Computed values

r²SCAN+rVV10 run on orthorhombic CdNa2Cl4 (Pbam, No. 55) finished: bulk modulus B0 = 31 GPa
r2SCAN meta-GGA run on Heusler AlHfPd2 (Fm-3m, No. 225) finished: bulk modulus B0 = 169 GPa
r2SCAN meta-GGA run on quadruple perovskite CaCu3Mn4O12 (Im-3) finished: bulk modulus B0 = 232 GPa
r2SCAN meta-GGA run on monoclinic Ba2CaB2O6 (C2/m, No. 12) finished: bulk modulus B0 = 86 GPa
r2SCAN meta-GGA run on orthorhombic CuNaSe2 (Pnnm, No. 58) finished: bulk modulus B0 = 31 GPa
r2SCAN meta-GGA run on orthorhombic SrRbI3 (Cmcm, No. 63) finished: bulk modulus B0 = 14 GPa
r2SCAN meta-GGA run on orthorhombic GaNi2Gd (Pnma, No. 62) finished: bulk modulus B0 = 111 GPa
r2SCAN meta-GGA run on orthorhombic GaY2S (Cmcm, No. 63) finished: bulk modulus B0 = 84 GPa
r²SCAN+rVV10 run on SbAsTe3 (C2/m) finished: bulk modulus B0 = 25 GPa
r2SCAN meta-GGA run on cubic W2Zr (Fd-3m, No. 227) finished: bulk modulus B0 = 222 GPa
r2SCAN meta-GGA run on hexagonal titanium silicon carbide (P6_3/mmc, No. 194) finished: bulk modulus B0 = 193 GPa [measured: bulk modulus 187 GPa (polycrystal)]
r2SCAN meta-GGA run on tetragonal Na4OBr2 (I4/mmm, No. 139) finished: bulk modulus B0 = 28 GPa
r2SCAN meta-GGA run on WC-type molybdenum monocarbide finished: bulk modulus B0 = 364 GPa
r²SCAN+U run on rutile-type nickel fluoride finished: bulk modulus B0 = 125 GPa [measured: bulk modulus 119 GPa]
r2SCAN meta-GGA run on tetragonal Co5Li2GeB2 (P4/mbm, No. 127) finished: bulk modulus B0 = 161 GPa
r²SCAN+U run on orthorhombic Fe3MgO5 (Cmcm, No. 63) finished: bulk modulus B0 = 183 GPa
r²SCAN+rVV10 run on tetragonal Ag3GeTe4 (I-42m, No. 121) finished: bulk modulus B0 = 49 GPa
r²SCAN+rVV10 run on rhombohedral Cu3K3P2 (R-3m, No. 166) finished: bulk modulus B0 = 33 GPa
r²SCAN+rVV10 run on kieserite (MgSO4·H2O) finished: bulk modulus B0 = 62 GPa [measured: bulk modulus 48.1 GPa (high-pressure XRD)]
r2SCAN meta-GGA run on orthorhombic PtCoTi (Cmcm, No. 63) finished: bulk modulus B0 = 190 GPa
r2SCAN meta-GGA run on Gd3SbO7 (Cmcm) finished: bulk modulus B0 = 165 GPa
r²SCAN+U run on beta-VTeO4 finished: bulk modulus B0 = 37 GPa
r²SCAN+rVV10 run on SrPdSn3 (I4mm) finished: bulk modulus B0 = 67 GPa
r²SCAN+rVV10 run on SbI3Br2Cl6 (P-1) finished: bulk modulus B0 = 11 GPa